Simulation summary

compound, space group, system, method, remark, result, measured
Ta2SrPb3Se9, "P-3m1, trigonal", -, r2SCAN, -, volume 31.8 Å³/atom, -
MgGeO2, "I4mm, tetragonal", -, rev-vdW-DF2, doubtful, lowest optical phonon at the zone centre (negative if imaginary) 118.3 cm⁻¹, -
MnFeNi6, P4/mmm, -, MEAM (force field), -, elastic constant C44 101.0 GPa; Poisson's ratio (Hill average) 0.302; longitudinal speed of sound in a polycrystal 5.829 km/s; transverse speed of sound in a polycrystal 3.102 km/s; elastic Debye temperature 460.4 K, -
Tl2NiF6, "P-3m1, trigonal", on the lattice of PdTl2F6, PBEsol, -, calculated band gap 1.16 eV, -
HfCrPt6, P4/mmm, -, r2SCAN, -, volume 15.5 Å³/atom, -
W3MoO12, I4mm, +2.4% uniaxial strain along [100], TASK, -, onset of strong absorption (10 per μm) 2.327 eV; reflectance at 589 nm 24.12 %; refractive index at 589 nm 2.901; refractive index at 193 nm 1.281; extinction coefficient at 193 nm 1.176, -
Zn3Mg2S2Se3, "Imm2, orthorhombic", "+2% biaxial strain in the (010) plane, other dimensions held", HSE06, -, calculated band gap 2.74 eV, -
CoHf4P, "P4/mcc, tetragonal", -, LAK, -, density of states within about 0.4 eV of the Fermi level 0.826 states/eV per atom, -
Pb2Cd2BeSe5, Cm, -, r2SCAN, -, formation energy -0.63 eV/atom, -
Cl, "Cmce, orthorhombic", +1.5% uniaxial strain along [100], rev-vdW-DF2, -, calculated smallest direct gap 2.129 eV, -
rock-salt InP, "Fm-3m, cubic", -, PBEsol, -, volume 20.3 Å³/atom, InP (F-43m): volume = 25.27 Å³/atom (diffraction)
LaNi2SiN, Cmcm, -, PBEsol, -, reflectance at 589 nm 50.91 %; refractive index at 589 nm 2.425; extinction coefficient at 589 nm 2.833; refractive index at 193 nm 1.958; extinction coefficient at 193 nm 1.523, -
RbVBr6, F-43m, "+4.5% uniaxial strain along [001], other dimensions held", PET-OMat-S+D3(BJ) (machine-learned potential), -, "energy relative to the unstrained cell 2.602 meV/atom; uniaxial stress, positive in tension 0.507 GPa", -
Sn2AgPd2Au, "P3m1, trigonal", -, rMS-RPBEl, -, density of states within about 0.2 eV of the Fermi level 0.323 states/eV per atom, -
NbSnTiS6, "P-31c, trigonal", -, MS-PBEl, -, calculated band gap 0.00 eV, -
NbNi, Pmma, -, PET-OMat-S (machine-learned potential), -, lowest optical phonon at the zone centre (negative if imaginary) -37.26 cm⁻¹, -